Calculated properties

Al2AsSb (space group Pmc21), (010) surface, 7.2 Å film
functional: optB88-vdW
VBM depth below vacuum: 4.76 eV

mercury telluride (space group P3_221)
functional: hybrid DFT (HSE06)
computed largest spacing between adjacent energy levels near the Fermi level: 1.322 eV
computed HOMO-LUMO energy gap ΔE_HL: 1.322 eV
measured: HgTe (F-43m): band gap = 0 eV (a semimetal, at an unstated temperature)

BeCdSSe (space group P3m1), neutral vacancy on the cadmium sublattice, supercell of 36 atoms
functional: DFT (LDA)
computed largest spacing between adjacent energy levels near the Fermi level: 1.058 eV
computed HOMO-LUMO energy gap ΔE_HL: 0.000 eV

CaY4Pt5, (101) film, ~10 Å slab cut parallel to {510} of the cubic parent structure, with Ni occupying the outermost Pt sites
functional: N12
workfunction: 3.27 eV